compound; space group; system; functional; remark; result; measured
2H-WTe2; P63/mmc; sheet, 1 layer; LDA; -; calculated band gap 1.1 eV; WTe2 (1T' monolayer, Pmn21): band gap = 0.06 eV (monolayer, film, ARPES)
PbHf2C; P63/mmc; P replacing C, 1-in-8 replacement; optB86b-vdW; -; density of states within about 0.4 eV of the Fermi level 0.404 states/eV per atom; -
Ru5Nb2Ti3; P4/mmm; (101) face, film thickness 12.0 Å; r2SCAN; -; work function 3.6 eV; -
hexagonal YGaO3; P63cm; Hg substituting for Ga, 1 in 6; PBEsol; -; "net spin moment of the cell 1 μB; largest spin moment on one atom 0.184 μB"; -
alpha-PbO2-type GeO2; Pbcn; Ru replacing Ge, 1-in-8 replacement; r2SCAN; doubtful; largest spin moment on one atom 1.239 μB; -
Nb4InGaC2; P-6m2; neutral In vacancy, 32-atom cell; rev-vdW-DF2; -; density of states within about 0.4 eV of the Fermi level 0.465 states/eV per atom; -
Nb2TaGe6; C222; (001) face, film thickness 6.7 Å; HSE06; -; calculated band gap 0.0 eV; -
CuAgAuPd; P4mm; -; r2SCAN; -; volume 15 Å³ per atom; -